Formula & Symmetry & Case & expt. & Method & Remark & Result \\
\hline
monoclinic Mg$_{2}$Ag$_{5}$Cd intermetallic & No. 12 & - & - & r2SCAN+rVV10 & - & density 8.26 g/cm³; energy above competing phases 7 meV/atom; cohesive energy 2.73 eV/atom; states at Fermi level 0.27 per eV per atom \\
rhombohedral NaSr$_{3}$Be$_{3}$(BO$_{3}$)$_{3}$F$_{4}$ & No. 160 & - & - & DFT (r2SCAN) & - & shear modulus 32 GPa; Young's modulus 85 GPa \\
(001) ThCr2Si2-type BaRh$_{2}$As$_{2}$ surface & - & - & - & DFT (r2SCAN) & - & surface energy 0.62 J/m2 \\
orthorhombic yttrium carbide (Y$_{4}$C$_{5}$) & No. 55 & - & - & DFT (r2SCAN) & - & highest vibration at Γ, without the longitudinal shift 1475 cm⁻¹ \\
hexagonal Mn$_{5}$Si$_{3}$ & No. 193 & - & density 6.02 g/cm³ (hexagonal, theoretical density) & DFT (r2SCAN) & - & density 5.90 g/cm³; energy above competing phases -61 meV/atom; cohesive energy 4.14 eV/atom; states at Fermi level 0.35 per eV per atom \\
tetragonal calcium vanadium oxide (CaV$_{4}$O$_{9}$) & No. 85 & - & - & HISS & - & calculated band gap by HISS 5.33 eV; calculated excess of the least direct gap over the band gap by HISS 0.00 eV \\
ScNi3Si2 & Pmmn & - & - & DFT (r2SCAN) & - & formation energy -0.74 eV/atom \\
luzonite-type In$_{0.75}$Ga$_{0.25}$As & No. 215 & zinc interstitial & - & a hydrogen-like model (on r2SCAN+rVV10's band mass) & a hydrogen-like estimate & defect's donor level, below the conduction-band bottom 0.00 eV; defect's deepest level, from the nearer band edge 0.01 eV \\
(010) monoclinic CsNi(SCN)$_{3}$ surface & No. 14 & - & - & the study of adsorption in HSE06+D4 (starting from r2SCAN+rVV10's structures) & - & adsorption energy of CO by HSE06+D4 -0.16 eV \\
wolframite-type MgWO$_{4}$ & - & - & volume 10.98 Å³/atom (diffraction) & r2SCAN+U & - & volume 10.9 Å³/atom \\
triclinic potassium nickel oxide (K$_{4}$Ni$_{3}$O$_{6}$) & No. 1 & neutral missing nickel atom, Ni-rich limit & - & r2SCAN+U & - & formation energy 3.84 eV \\
rhombohedral zirconium titanium nitride (ZrTi$_{2}$N$_{2}$) & No. 166 & (01$\bar{1}$5)-oriented surface & - & DFT (r2SCAN) & - & surface energy 1.68 J/m2 \\